First-principles data

When ZnMn3C in Pm-3m, cubic (under biaxial strain of +2.4% in the (110) plane) is calculated with MACE-MPA-0 (machine-learned potential) (remark: without LO-TO splitting), the ω_max(Γ) is 584 cm-1. When CrN in P6_3mc, hexagonal is calculated with GGA-PBEsol (remark: without LO-TO splitting), the ω_max(Γ) is 716 cm-1. As measured, CrN (Fm-3m) has a highest zone-centre phonon of 403 cm⁻¹ (film, 300 K, far-infrared ellipsometry). When Mo4Ta in I4/m, tetragonal (under biaxial strain of +2.4% in the (001) plane) is calculated with HSE, the V/N is 16 Å^3/atom. We ran GGA-PBEsol on kesterite ZnAg2SiS4 and found that its static εr is 9. We ran HSEsol+SOC on SrHOBr in P63mc and found that its lowest optical-branch frequency at the BZ center (negative for an imaginary mode) is 36.44 cm-1. When Bi4SeS3Te2 in Pm is calculated with DFT-LDA (remark: doubtful: it includes the strain energy of another functional's geometry), the E_form is -0.3 eV atom⁻¹. We ran GGA-PBEsol on Zn2SrP2 in P-3m1, trigonal (under 3 GPa) and found that its V/N is 19 Å^3/atom. When CrB-type YSi in Cmcm, orthorhombic (uniaxial strain ε = -1.6% along [100]) is calculated with r²SCAN, the cell parameter a is 4.218 Å, the lattice parameter b is 10.59 Å, the cell length c is 3.859 Å, the ρ_calc is 4.507 g/cc, the average nearest-neighbor distance ⟨dNN⟩ is 2.722 Å and the minimum distance from Si to its nearest neighbors is 2.503 Å. In the lab, YSi (Cmcm) shows a = 4.251, b = 10.526, c = 3.826 Å (on the paper's own axes). In the lab, unstrained YSi (Bf, Cmcm) shows a density of 4.5 g/cm³. We ran GGA-PBEsol on Ti3Zr3Ge2As in P-62m, hexagonal ((0001) biaxial strain, ε∥ = +2%, ε⊥ = 0) (remark: without LO-TO splitting) and found that its ω_max(Γ) is 295 cm-1. When AlGa3Sb4 in Amm2, orthorhombic (+2.4% uniaxial deformation along [001], cell otherwise fixed) is calculated with r²SCAN (remark: without LO-TO splitting), the ω_max(Γ) is 317 cm-1. When Sn2SrBaN4 in I-4, tetragonal is calculated with DSH+SOC, the calculated energy gap is 2.7 eV. We ran PET-OMat-S (machine-learned potential) on K2CdGeSe4 in I-42m and found that its elastic tensor component C44 is 6.49 GPa, its Hill-averaged Poisson ratio is 0.287, its longitudinal wave velocity of the polycrystalline aggregate is 2.854 km/s, its transverse wave speed cT in a polycrystalline solid is 1.559 km/s and its θD^el is 168.2 K. We ran r2SCAN+D4 on LiCdInSe3 in Cm (+2.4% biaxial strain in the (001) plane, other dimensions held) and found that its direction-averaged optical dielectric constant is 5.714 and its static refractive index n(0) averaged over directions is 2.390. We ran r2SCAN+rVV10 on 1T-VS2 in P-3m1, trigonal and found that its N(E) within ~0.4 eV of EF is 0.536 states/eV per atom, its spin polarization near EF is 71.48 % and its largest local spin magnetic moment μ_spin is 1.105 μB. We ran r²SCAN on Co2IrTi3 in P4/mmm, tetragonal and found that its magnetic moment per atom is 0.4 μ_B/atom. When RuNb5 in P4/mmm, tetragonal (uniaxial strain ε = -0.8% along [100]) is calculated with r²SCAN, the cell length c is 9.852 Å, the ρ_calc is 9.121 g/cc, the average nearest-neighbor distance ⟨dNN⟩ is 2.802 Å, the minimum distance from Nb to its nearest neighbors is 2.774 Å, the longest Nb–neighbour distance in the first coordination sphere is 3.355 Å and the mean ε_trans is 0.293 %. When AlAg4 in C2/m, monoclinic is calculated with TM (remark: doubtful: it includes the strain energy of another functional's geometry), the E_form is 0.0 eV atom⁻¹. We ran HSE on Ag2MgSiTe4 in I-4, tetragonal and found that its conduction-band effective mass is 0.16 mₑ. We ran GGA-PBEsol on NbTaGa2O8 in Cmmm, orthorhombic and found that its E_form is -2.4 eV atom⁻¹. When Hg3Cd3Se2Te4 in Cm, monoclinic (+2.4% uniaxial deformation along [010], cell otherwise fixed) is calculated with r²SCAN, the calculated minimum direct energy gap is 0.207 eV. When PbMg6O8 in Fm-3m, cubic is calculated with r²SCAN, the lowest optical-branch frequency at the BZ center (negative for an imaginary mode) is 148.7 cm-1, the direction-averaged optical dielectric constant is 3.335, the static refractive index n(0) averaged over directions is 1.826 and the linear birefringence (e-ray index minus o-ray index) is 0.000. When L12 Pt3Ti is calculated with SevenNet-0 (machine-learned potential), the V/N is 15 Å^3/atom. In the lab, Pt3Ti (Pm-3m) shows a volume of 14.80 Å³/atom (diffraction). When NiCuSrP2 in I-4m2, tetragonal is calculated with rSCAN, the E_form is -0.7 eV atom⁻¹. We ran GGA-PBEsol on Pb4AsI5 in C2/m and found that its E_form is -0.6 eV atom⁻¹.